* vacancy-ordered double perovskite Cs2TeI6: AM05 average volume per atom 47.5 A^3/atom
* B2 ZrIr: OFR2 average volume per atom 17.6 A^3/atom [experiment: volume 18.26 Å³/atom (diffraction)]
* D022 VAl3 (I4/mmm): vdW-DF3-opt2 average volume per atom 14.6 A^3/atom
* halite (NaCl): revPBE+D3 average volume per atom 21.8 A^3/atom [experiment: volume 22.19 Å³/atom (diffraction)]
* Fe4O5 (Cmcm): HSE06+D3 (remark: D3 may have made this false) average volume per atom 9.7 A^3/atom [experiment: volume 9.94 Å³/atom (diffraction)]
* AgPd(IO3)3 (P-1): DFT-LDA average volume per atom 14.3 A^3/atom [experiment: volume 15.61 Å³/atom (173 K, diffraction)]
* fluorite-type SrCl2: RPBE average volume per atom 30.9 A^3/atom [experiment: volume 28.23 Å³/atom (diffraction)]
* ZnAl2O4 spinel (Fd-3m): PBE0 average volume per atom 9.4 A^3/atom [experiment: volume 9.44 Å³/atom (diffraction)]